compound	space group	case	theory	result	expt.
CdMnBa2O4	P4/mmm, no. 123	(001) in-plane biaxial strain of +2.4%	DFT-PBEsol	lattice constant a 3.945 Å; lattice constant c 8.980 Å; density 6.013 g/cm³; mean distance to the nearest neighbour 2.214 Å; shortest distance from O to its first shell of neighbours 1.912 Å; longest distance from O to its first shell of neighbours 1.972 Å	-
Tl3SbI6	Fm-3m, no. 225	at 6 GPa	DFT-PBE	lattice constant a 11.56 Å; density 6.426 g/cm³; mean distance to the nearest neighbour 3.107 Å; mean distance from the I site to its 2 nearest neighbours 2.891 Å	-
ordered Zr0.5Hf0.5O2	R-3m, no. 166	-	DFT-PBEsol	lattice constant a 3.571 Å; lattice constant c 17.50 Å; density 8.604 g/cm³; mean distance to the nearest neighbour 2.185 Å	-
Ge2SbInTe5	P3m1, no. 156	ordered P3m1 structure with 20% unlike-atom pairs	r²SCAN+rVV10	lattice constant a 4.239 Å; lattice constant c 17.00 Å; density 6.400 g/cm³; mean distance to the nearest neighbour 2.943 Å	Ge2SbInTe5 (trigonal, P-3m1): density = 6.4356 g/cm³ (X-ray density from lattice parameters)
CdNa	Pmmn, no. 59	uniaxially strained by +2.4% along [100]	DFT-PBEsol	lattice constant a 3.213 Å; lattice constant b 5.150 Å; lattice constant c 5.906 Å; density 4.600 g/cm³; mean distance to the nearest neighbour 3.149 Å; shortest distance from Na to its first shell of neighbours 3.149 Å	-
Cr2ThB6	Immm, no. 71	uniaxially strained by -1% along [001]	DFT (r2SCAN)	lattice constant a 3.110 Å; lattice constant b 6.572 Å; lattice constant c 8.258 Å; density 7.888 g/cm³; mean distance to the nearest neighbour 1.947 Å; shortest distance from Th to its first shell of neighbours 2.830 Å	Cr2ThB6 (Immm): a = 3.158, b = 6.591, c = 8.364 Å (X-ray diffraction, on the paper's own axes)
Nb2TaHfSi4	Pmmm, no. 47	at 5 GPa	DFT-PBE	lattice constant a 3.595 Å; lattice constant b 4.642 Å; lattice constant c 7.559 Å; density 8.655 g/cm³; mean distance to the nearest neighbour 2.599 Å; shortest distance from Si to its first shell of neighbours 2.582 Å	-
WN	P63mc, no. 186	-	DFT-PBEsol	lattice constant a 2.887 Å; lattice constant c 6.397 Å; density 14.23 g/cm³; mean distance to the nearest neighbour 1.986 Å	WN (phase not stated): density = 15940 kg/m³
ordered W0.5Mo0.5Se1.5Te0.5	-	sheet, uniaxial strain εyy = -0.75%, y in-plane and ⊥ shortest lattice vector	DFT-PBE	lattice constant a 3.378 Å; lattice constant b 5.794 Å; mean distance to the nearest neighbour 2.570 Å; height between the outermost atoms 3.565 Å; shortest distance from Te to its first shell of neighbours 2.716 Å; longest distance from Te to its first shell of neighbours 2.722 Å	-
Bi2TlIn	P3m1, no. 156	at 6 GPa	DFT-PBEsol	lattice constant a 4.585 Å; lattice constant c 7.532 Å; density 8.926 g/cm³; mean distance to the nearest neighbour 2.805 Å; shortest distance from Tl to its first shell of neighbours 2.827 Å; longest distance from Tl to its first shell of neighbours 2.840 Å	-
NiSi3P4	I-42m	at 6 GPa	DFT-PBE	lattice constant a 5.116 Å; lattice constant c 10.26 Å; density 3.298 g/cm³; mean distance to the nearest neighbour 2.177 Å; shortest distance from Ni to its first shell of neighbours 2.135 Å; longest distance from Ni to its first shell of neighbours 2.135 Å	NiSi3P4 (tetragonal famatinite type, I-42m) at ambient pressure: a = 5.155, c = 10.345 Å (300 K, powder XRD)
SnS2	Fd-3m, no. 227	-	DFT-PBEsol	lattice constant a 10.35 Å; density 4.377 g/cm³; mean distance to the nearest neighbour 2.572 Å	SnS2 (α): density = 4.5 g/cm³
Sn2Mn	I4/mcm, no. 140	-	DFT-PBE	lattice constant a 6.644 Å; lattice constant c 5.413 Å; density 8.126 g/cm³; mean distance to the nearest neighbour 2.786 Å	a = 6.659, c = 5.447 Å (C16)
Mo3Fe3Al2C2	P-4m2	at 4 GPa	DFT-PBE	lattice constant a 3.977 Å; lattice constant c 7.868 Å; density 7.118 g/cm³; mean distance to the nearest neighbour 2.114 Å; shortest distance from Mo to its first shell of neighbours 1.989 Å; longest distance from Mo to its first shell of neighbours 2.060 Å	-
tetragonal ZrO2	-	uniaxially strained by +0.5% along [110]	DFT-PBE	lattice constant a 3.628 Å; lattice constant c 5.279 Å; density 5.890 g/cm³; mean distance to the nearest neighbour 2.079 Å; shortest distance from O to its first shell of neighbours 2.079 Å; longest distance from O to its first shell of neighbours 2.079 Å	unstrained ZrO2 (tetragonal, P42/nmc): a = 5.11 Å (face-centred fluorite-type cell), density = 6.1 g/cm³ (high-temperature form)
HgCoMn6O12	R-3, no. 148	-	PBE+U	lattice constant a 10.66 Å; lattice constant c 6.375 Å	-
hexagonal close-packed Al	-	-	DFT-PBEsol	lattice constant a 2.826 Å; lattice constant c 4.727 Å; density 2.740 g/cm³; mean distance to the nearest neighbour 2.826 Å; shortest distance from Al to its first shell of neighbours 2.826 Å; longest distance from Al to its first shell of neighbours 2.872 Å	Al (Fm-3m): density = 2.699 g/cm³ (nominal density)
SnZnF6	Pm, no. 6	(100) in-plane biaxial strain of -4.5%	DFT-PBE	lattice constant a 4.309 Å; lattice constant b 5.431 Å; lattice constant c 4.823 Å; density 4.815 g/cm³; mean distance to the nearest neighbour 1.938 Å; shortest distance from Zn to its first shell of neighbours 1.840 Å	-
Hf2N	P42/mnm, no. 136	(001) in-plane biaxial strain of +1.2%	DFT-PBEsol	lattice constant a 5.352 Å; lattice constant c 3.202 Å; density 13.44 g/cm³; mean distance to the nearest neighbour 2.224 Å; shortest distance from Hf to its first shell of neighbours 2.224 Å; longest distance from Hf to its first shell of neighbours 2.241 Å	-
kesterite SnMgCu2S4	-	(001) in-plane biaxial strain of +1%	DFT-PBE	lattice constant a 5.564 Å; lattice constant c 11.01 Å; density 3.881 g/cm³; mean distance to the nearest neighbour 2.365 Å; shortest distance from Mg to its first shell of neighbours 2.467 Å; longest distance from Mg to its first shell of neighbours 2.467 Å	-
Co3Sn2S2	R-3m	+1% biaxial strain in the (0001) plane	DFT-PBE	lattice constant a 5.442 Å; lattice constant c 13.09 Å; density 7.098 g/cm³; mean distance to the nearest neighbour 2.320 Å; shortest distance from Sn to its first shell of neighbours 2.688 Å; longest distance from Sn to its first shell of neighbours 2.872 Å	unstrained Co3Sn2S2 (rhombohedral, R-3m): a = 5.359 Å (110 K), density = 7.23 g/cm³ (calculated from lattice parameters)
MnLi2F4	Cmmm, no. 65	-	DFT-PBEsol	lattice constant a 5.738 Å; lattice constant b 8.600 Å; lattice constant c 3.173 Å; density 3.071 g/cm³; mean distance to the nearest neighbour 1.892 Å; shortest distance from Li to its first shell of neighbours 1.839 Å	-
Co3NiSi8	Cmmm	-1% biaxial strain in the (010) plane	DFT-PBE	lattice constant a 7.508 Å; lattice constant b 10.88 Å; lattice constant c 3.758 Å; density 4.977 g/cm³; mean distance to the nearest neighbour 2.308 Å; shortest distance from Si to its first shell of neighbours 2.300 Å	-
Cd5Hg2SeTe6	Imm2	+1% biaxial strain in the (001) plane	DFT (r2SCAN)	lattice constant a 4.651 Å; lattice constant b 32.51 Å; lattice constant c 6.396 Å; density 6.209 g/cm³; mean distance to the nearest neighbour 2.793 Å; shortest distance from Te to its first shell of neighbours 2.832 Å	-
Sb3InO4Se2	Amm2, no. 38	-	DFT-PBEsol	lattice constant a 5.239 Å; lattice constant b 5.240 Å; lattice constant c 12.07 Å; density 7.039 g/cm³; mean distance to the nearest neighbour 2.340 Å; shortest distance from O to its first shell of neighbours 2.141 Å	-
CrYO3	R-3c, no. 167	(0001) in-plane biaxial strain of -1.5%	DFT-PBE	lattice constant a 5.388 Å; lattice constant c 13.01 Å; density 5.752 g/cm³; mean distance to the nearest neighbour 2.008 Å; shortest distance from Y to its first shell of neighbours 2.203 Å; longest distance from Y to its first shell of neighbours 2.203 Å	unstrained CrYO3 (Pnma): density = 5780 kg/m³
CoPtCu	P3m1	-	DFT-PBE	lattice constant a 2.675 Å; lattice constant c 6.377 Å; density 13.34 g/cm³; mean distance to the nearest neighbour 2.567 Å; shortest distance from Co to its first shell of neighbours 2.531 Å; longest distance from Co to its first shell of neighbours 2.675 Å	-
Zn2MgS2Se	P3m1, no. 156	(0001) in-plane biaxial strain of -3%	DFT-PBE	lattice constant a 3.860 Å; lattice constant c 9.937 Å; density 3.860 g/cm³; mean distance to the nearest neighbour 2.375 Å; shortest distance from Mg to its first shell of neighbours 2.406 Å; longest distance from Mg to its first shell of neighbours 2.467 Å	-
WTeO3Se3	Cmm2	at 1 GPa	DFT (LDA)	lattice constant a 7.683 Å; lattice constant b 9.419 Å; lattice constant c 5.408 Å; density 5.061 g/cm³; mean distance to the nearest neighbour 2.102 Å; shortest distance from W to its first shell of neighbours 1.720 Å	-
MnMgRbF6	Imma, no. 74	-	PBE+U	lattice constant a 7.209 Å; lattice constant b 7.723 Å; lattice constant c 10.18 Å	-
Sn2WFe	P21, no. 4	-	DFT-PBE	lattice constant a 5.330 Å; lattice constant b 5.117 Å; lattice constant c 5.337 Å; density 10.91 g/cm³; mean distance to the nearest neighbour 2.675 Å; β of the conventional cell 93.57 °	-
ordered Sn0.5Ge0.5O2	P2/c, no. 13	(001) in-plane biaxial strain of -2%	DFT-PBE	lattice constant a 4.526 Å; lattice constant b 5.490 Å; lattice constant c 5.143 Å; density 6.644 g/cm³; mean distance to the nearest neighbour 1.918 Å; shortest distance from Ge to its first shell of neighbours 1.864 Å	-